tetragonal Zn₄SeSPo₂ (I4̄) was studied in PET-MAD-S 1.6+D3(BJ) (machine-learned potential), where its G_VRH equals 23.42 GPa, its VRH Young's modulus equals 61.60 GPa, its C11 equals 75.60 GPa, its C12 equals 44.23 GPa, its C13 equals 46.28 GPa and its C33 equals 74.22 GPa.

Within GGA-PBEsol, tetragonal In₄GaAl₃Sb₈ (I4̄m2) (remark: without LO-TO splitting) is found to have a maximum zone-center phonon frequency (no LO-TO splitting) of 304 1/cm.

orthorhombic Cu₂SiS₂Te (Imm2) (at 8 GPa) was studied in DFT-LDA, where its mean atomic volume equals 17.7 A^3/atom.

Within DFT-LDA, tetragonal Ca₄AsSbO (I4mm) (under biaxial strain of +1.6% in the (100) plane) is found to have an energy relative to the unstrained structure of 4.423 meV per atom and an average in-plane stress (σ_xx + σ_yy)/2 (tensile > 0) of 1.873 GPa.

Tl3TeBr (C2/m) was studied in HSE, where its min. Tl–1NN distance equals 3.183 Å and its d_max from Tl to its first coordination shell equals 4.096 Å.

W (Im-3m) was studied in r²SCAN, where its mean atomic volume equals 15.9 A^3/atom. In experiments on it, the volume is 15.85 Å³/atom (298 K, diffraction).

Within GGA-PBEsol, NiCo2Si2 (P3m1) is found to have a formation energy of -0.46 eV atom⁻¹.

orthorhombic SrLaGa₂ (Amm2) was studied in WC, where its electronic DOS in a window of about ±0.2 eV centered on the Fermi energy equals 1.004 states/eV per atom and its average Fermi velocity equals 2.322 10⁵ m/s.

hexagonal Pt₅In (P6̄2m) (under biaxial strain of +0.8% in the (0001) plane) was studied in GGA-PBEsol, where its mean atomic volume equals 15.8 A^3/atom.

orthorhombic MgLuAlO₄ (Imma) (under uniaxial strain of +2% in the [010] direction, other dimensions fixed) was studied in HSE06+BSE, where its BSE refractive index at 589 nm equals 1.911.

orthorhombic Al₂BN₂P (Imm2) was studied in GGA-PBEsol, where its bulk elastic modulus equals 181 GPa.

monoclinic Sr₄MnPdO₆ (C2/m) was studied in PET-OMat-S (machine-learned potential), where its bulk elastic modulus equals 94 GPa.

orthorhombic TaV₂Mn (Immm) was studied in r²SCAN, where its mean atomic volume equals 13.7 A^3/atom.

rhombohedral SrZnC₂O₆ (R3̄) was studied in GGA-PBEsol, where its formation energy equals -1.91 eV atom⁻¹.

Within HSE, trigonal V₂PdAgS₄ (P3̄m1) is found to have a calculated energy gap of 0.00 eV.

Within HSE, trigonal ordered Si₀.₅Ge₀.₅ (P3̄m1) is found to have a calculated smallest direct gap of 0.812 eV.